Simulation summary

- Ba2SCl2 (P-3m1): DFT-LDA (remark: without LO-TO splitting) highest Γ-point phonon frequency 194 cm-1
- SrVF₆ (R-3m), (11-20) plane strained biaxially by +2%: hybrid DFT (HSE06) (remark: doubtful: the cells may differ in a second way, such as a distortion that only some of them made, so their differences needn't come from the stated change; without LO-TO splitting) highest Γ-point phonon frequency 643 cm-1
- TaMoIr10 (C2/m): DFT (r2SCAN) (remark: without LO-TO splitting) highest Γ-point phonon frequency 220 cm-1
- TiPt5P (P4/mmm): DFT (r2SCAN) (remark: without LO-TO splitting) highest Γ-point phonon frequency 344 cm-1
- Al₂B (P-3m1): DFT-LDA (remark: without LO-TO splitting) highest Γ-point phonon frequency 613 cm-1
- N (C2/c), at 2 GPa: SevenNet-0+D3(BJ) (machine-learned potential) (remark: without LO-TO splitting) highest Γ-point phonon frequency 2439 cm-1; vs measured: N2 (Pa-3) at ambient pressure: highest zone-centre phonon = 2328 cm⁻¹ (Raman)
- ZrCoNi₄ (F-43m), at 2.5 GPa: DFT (r2SCAN) (remark: without LO-TO splitting) highest Γ-point phonon frequency 403 cm-1
- Ca₂Os₂Ge₂C (C2/m): DFT (r2SCAN) (remark: without LO-TO splitting) highest Γ-point phonon frequency 935 cm-1
- Ba4AsSe2Br (P2/m): DFT (r2SCAN) (remark: without LO-TO splitting) highest Γ-point phonon frequency 142 cm-1
- HfZr2Au (P4/mmm): hybrid DFT (HSE06) (remark: without LO-TO splitting) highest Γ-point phonon frequency 170 cm-1
- ZnPd₅Al₄ (P4/mmm): DFT (PBEsol) (remark: without LO-TO splitting) highest Γ-point phonon frequency 324 cm-1
- InGa₃P₃As (R3m), -1.5% biaxial (0001) strain at constant perpendicular cell length: GFN1-xTB (tight binding) (remark: without LO-TO splitting) highest Γ-point phonon frequency 357 cm-1